Computed values

Compound  Symmetry  Case  Theory  Remark  Result  experiment
ordered Hf0.5Zr0.5S2  -  2D sheet, ε_biax = +0.75% in plane  DFT (PBE)  -  electron affinity 5.20 eV  -
orthorhombic GaSBr  Pmmn, orthorhombic  -  HSE06 hybrid DFT  -  theoretical smallest valence-to-conduction band gap at the same k-point 2.379 eV  -
orthorhombic ordered Zr0.5Ti0.5Si2  Amm2, orthorhombic  P = 12 GPa  DFT (PBEsol)  -  longest Zr–X distance (X = first-shell neighbor) 2.908 Å; ΔV/V0 -7.326 %  -
rhombohedral FeBi2ScO6  R3, rhombohedral  -  SCAN  doubtful: it includes the strain energy of another functional's geometry  E_f -2.00 eV per atom  -
orthorhombic ordered Zr0.5Ti0.5O2  Cmmm, orthorhombic  (100) in-plane biaxial strain of +1.6%  HSE06 hybrid DFT  -  theoretical bandgap energy 3.50 eV  unstrained Zr0.5Ti0.5O2 (alloy, Pbcn): band gap 3.65 eV (diffuse reflectance at room temperature)
germanium monosulfide  -  2D sheet  DFT (PBEsol)  -  a-axis length 3.744 Å; average nearest-neighbour interatomic distance 2.376 Å; out-of-plane distance between the outermost atoms 2.408 Å; minimum first-shell coordination distance d_min of Ge 2.376 Å; longest Ge–X distance (X = first-shell neighbor) 2.510 Å  -
TaSbO5  Pmmm  -  HSE06 hybrid DFT  -  theoretical bandgap energy 2.11 eV  -
trigonal CuAgCl2  P3m1, trigonal  -  AM05  -  lowest Γ-point phonon frequency excluding acoustic modes (imaginary reported as negative) 22.03 cm⁻¹  -
In2GaAlO6  Cm  -2% biaxial strain in the (001) plane  SevenNet-l3i5+D3(BJ) (machine-learned potential)  -  mean atomic volume 11.6 Å³/atom  -
monoclinic Co2Cu3Ag8O10  Cm, monoclinic  -  PBE+U  -  a-axis length 7.642 Å; lattice parameter b 14.06 Å; c 6.564 Å; lattice angle β of the conventional cell 105.6 °  -
hexagonal gallium arsenide  P6_3/mmc, hexagonal  -  r2SCAN meta-GGA  -  mean atomic volume 19.2 Å³/atom  GaAs (F-43m): volume 22.59 Å³/atom (diffraction)
hexagonal ordered ZnS0.5Se0.5  P6_3mc, hexagonal  (0001) in-plane biaxial strain of +3%  PET-OMat-S (machine-learned potential)  -  energy difference ΔE with respect to the unstrained lattice 15.29 meV/atom; mean biaxial stress (tension positive) 3.520 GPa  -
orthorhombic VTaSe5  Cmcm, orthorhombic  P = 6 GPa  PET-MAD-S 1.6 (machine-learned potential)  -  mean atomic volume 26.5 Å³/atom  -
zinc-blende boron phosphide  -  (001) in-plane biaxial strain of +1.5%  GFN1-xTB (tight binding)  without LO-TO splitting  highest-frequency Γ mode without LO–TO splitting 767 cm⁻¹  unstrained BP (zinc blende, F-43m): highest zone-centre phonon 794 cm⁻¹ (300 K, Raman scattering)
2H-tin disulfide  -  -  r2SCAN+D3(BJ)-ATM  without LO-TO splitting  highest-frequency Γ mode without LO–TO splitting 345 cm⁻¹  highest zone-centre phonon 339 cm⁻¹ (single crystal, room-temperature far-infrared reflectivity)
tetragonal Al2CuNi  P4/mmm, tetragonal  +1% [001] uniaxial strain  PET-OMat-S (machine-learned potential)  -  lowest Γ-point phonon frequency excluding acoustic modes (imaginary reported as negative) 143.9 cm⁻¹  -
theta-aluminum oxide  C2/m, monoclinic  P = 10 GPa  DFT (PBEsol)  -  mean atomic volume 9.1 Å³/atom  Al2O3 (C2/m) at ambient pressure: volume 9.37 Å³/atom (diffraction)
tetragonal HfHgCu2S4  I-42m, tetragonal  -  DFT (PBEsol)  -  E_f -0.64 eV per atom  -
Cu6Cr2O8BrCl  P4mm  -  DFT-LDA  -  theoretical bandgap energy 0.00 eV  -
hcp copper  -  ε_biax = +2.4% in the (11-20) plane, all other strains zero  DFT (PBEsol)  doubtful  energy difference ΔE with respect to the unstrained lattice 13.42 meV/atom  -
BiRu2AsO6  R3  +1% biaxial strain in the (0001) plane  DFT (PBEsol)  -  energy difference ΔE with respect to the unstrained lattice 2.293 meV/atom; mean biaxial stress (tension positive) 3.389 GPa  -
tetragonal ordered Ti0.25Zr0.75O2  P-4m2, tetragonal  -  DFT (PBE)  -  mean atomic volume 11.2 Å³/atom  -
orthorhombic Sb2WO6  Aea2, orthorhombic  (010) in-plane biaxial strain of +1%  DFT (PBEsol)  -  longest Sb–X distance (X = first-shell neighbor) 2.351 Å; εzz (z normal to the (010) plane) -1.510 %  -
orthorhombic In8CdFe  C222, orthorhombic  sheared by +5.4% between the [010] and [100] axes  LAK  -  theoretical bandgap energy 0.00 eV  -